{"formula": "hexagonal SrMg3Ag2", "sg": "#191", "case": "neutral N_i, periodic cell with 36 atoms", "xc": "DFT-PBEsol", "mean density of states in a window of roughly ±0.4 eV centred on E_F [states/eV per atom]": 0.471}
{"formula": "Te2Se", "case": "neutral Se_Te (3-fold site) in a sheet, periodic cell with 48 atoms", "xc": "DFT (LDA)", "computed maximum bandgap in the neighbourhood of the Fermi energy [eV]": 0.610, "computed ε(lowest unoccupied) − ε(highest occupied) [eV]": 0.610}
{"formula": "PtSnV2Se8", "sg": "C2/m", "xc": "rVV10", "K_0 [GPa]": 44}
{"formula": "Pt2PdAl", "sg": "Fmmm", "case": "neutral Al-on-Pt antisite (12-fold site), 32-atom cell", "xc": "MVS", "mean density of states in a window of roughly ±0.4 eV centred on E_F [states/eV per atom]": 0.426}
{"formula": "hexagonal Hf4GeC2S", "sg": "#187", "xc": "DFT (r2SCAN)", "a [angstrom]": 3.336, "c lattice constant [angstrom]": 12.75}
{"formula": "monoclinic MoPt4Ni3", "sg": "#12", "case": "neutral V_Ni (next to 4 Mo and 8 Pt), periodic cell with 32 atoms", "xc": "vdW-DF2", "mean density of states in a window of roughly ±0.4 eV centred on E_F [states/eV per atom]": 1.398, "highest spin moment of any atom [μ_B]": 0.001}
{"formula": "trigonal Mg3Y3Pt2Al", "sg": "#157", "case": "neutral Mg_Al, periodic cell with 54 atoms", "xc": "HLE17", "mean density of states in a window of roughly ±0.4 eV centred on E_F [states/eV per atom]": 0.719}
{"formula": "cubic Y3AlN", "sg": "#221", "xc": "MGGAC", "R(589 nm) [%]": 50.84, "optical constant n at 589 nm": 3.028, "k at 589 nm": 2.901, "optical constant n at 193 nm": 1.558, "k at 193 nm": 1.692}
{"formula": "tetragonal Zr3Ag5", "sg": "#123", "case": "(110) surface plane, 4.7 Å thick film", "xc": "HISS", "workfunction [eV]": 4.11}
{"formula": "trigonal HgZn3S3Te", "sg": "#156", "xc": "Stillinger-Weber (force field)", "K_0 [GPa]": 96}
{"formula": "Y4GaTeSe2", "sg": "P2/m", "case": "neutral Ga-on-Se antisite (site 2 of 2), 32-atom cell, from the pure elements", "xc": "r2SCAN-L", "remark": "doubtful: it includes the strain energy of another functional's geometry", "ΔE_f [eV]": 2.66}
{"formula": "tetragonal Ba2Ga3Sn5", "sg": "#115", "case": "neutral V_Sn (site 3 of 4), 30-atom cell, μ_i = μ_i(pure element)", "xc": "hybrid DFT (HSE06)", "remark": "doubtful: it includes the strain energy of another functional's geometry", "ΔE_f [eV]": 0.03}
{"formula": "tetragonal Ti4VPd3", "sg": "#123", "case": "(110) surface plane, 6.1 Å thick film", "xc": "hybrid DFT (HSE06)", "remark": "doubtful: it includes the strain energy of another functional's geometry", "surface energy [J/m^2]": 1.89}
{"formula": "monoclinic niobia", "sg": "#12", "xc": "DFT-PBEsol", "polycrystalline shear modulus in the Voigt-Reuss-Hill approximation [GPa]": 23.32, "Young's modulus (Voigt–Reuss–Hill average) [GPa]": 62.16, "VRH Poisson's ratio": 0.333, "speed of sound (longitudinal, polycrystalline) [km/s]": 5.088, "transverse acoustic velocity v_T in polycrystalline form [km/s]": 2.546, "elastic-constant Debye temperature T_D [K]": 327.4, "experimental value": "Nb2O5 (P2/m): shear modulus = 58.5 GPa (polycrystal, 295 K, sonic resonance), Poisson's ratio = 0.32 (polycrystal, 295 K, sonic resonance); Nb2O5 (phase not stated): Young's modulus = 180 GPa (298 K)"}
{"formula": "NaSnBr3", "sg": "Cmc21", "xc": "HISS", "computed energy gap [eV]": 3.25}
{"formula": "triclinic Li6CuB4O10", "sg": "#1", "xc": "DFT-PBEsol", "a [angstrom]": 4.811, "lattice parameter b [angstrom]": 6.424, "c lattice constant [angstrom]": 7.156}